Computed values

According to MN15, PbCO2Cl (C2/m) (ε_biax = +2% in the (010) plane) has a calculated lowest direct bandgap of 6.232 eV.
At the WC level, zinc-blende SiGe (F-43m) (+0.75% uniaxial strain along [110]) shows a ΔE vs. the undeformed cell of 0.543 meV atom⁻¹ and a stress along the uniaxial loading direction (positive for tension) of 1.057 GPa.
At the PBEsol level, TaIrCoAl (R3m) (ε_biax = -3% in the (110) plane) shows a magnetic moment of 0.00 μ_B/atom.
According to PBEsol, NaLiSn2F6 (R3) has a hole effective mass (harmonic mean over directions) of 2.691 m_0, a Voigt–Reuss–Hill shear modulus of 7.01 GPa, a Hill Young's modulus E_H of 18.57 GPa, an elastic stiffness c11 of 41.35 GPa and an elastic stiffness c12 of 25.61 GPa.
At the HSE06 level, In2BiSbS6 (Pmn21) (ε_biax = +0.75% in the (100) plane) shows a calculated lowest direct bandgap of 2.441 eV, a ΔE vs. the undeformed cell of 0.397 meV atom⁻¹ and an average in-plane stress (tensile positive) of 0.346 GPa.
At the rVV10 level, Zn2BrCl3 (Fmm2) shows a cell volume per atom of 25.4 Å³ per atom.
At the r2SCAN level, NaScAg2Cl6 (R3) (ε_biax = -0.75% in the (0001) plane) shows a calculated lowest direct bandgap of 3.082 eV.
According to PBEsol, SnHf2SiO8 (Immm) has a lowest q = 0 optical phonon frequency ν_opt (minus sign if imaginary) of 42.41 cm^-1, a relative permittivity ε_r (electronic contribution, averaged over directions) of 4.546, a κ_l,avg (300 K) of 11.91 W m⁻¹ K⁻¹, a lattice thermal conductivity (κ_xx + κ_yy + κ_zz)/3 at 300 K with one isotope per element of 12.03 W m⁻¹ K⁻¹ and a polarization-averaged long-wavelength refractive index of 2.132.
According to BEEF-vdW, ordered MgTe0.75Se0.25 (Amm2) has a formation enthalpy of -0.95 eV atom⁻¹.
At the AM05 level, TiPdS2 (R-3m) shows a formation enthalpy of -0.87 eV atom⁻¹.
According to HSE06+D3(BJ), 1T-hafnium diselenide (P-3m1) has a calculated electronic band gap of 1.17 eV. In experiments on it, the band gap is 1.1 eV.
According to LDA, Cd4HgSTe4 (R3m) has a cell volume per atom of 31.7 Å³ per atom.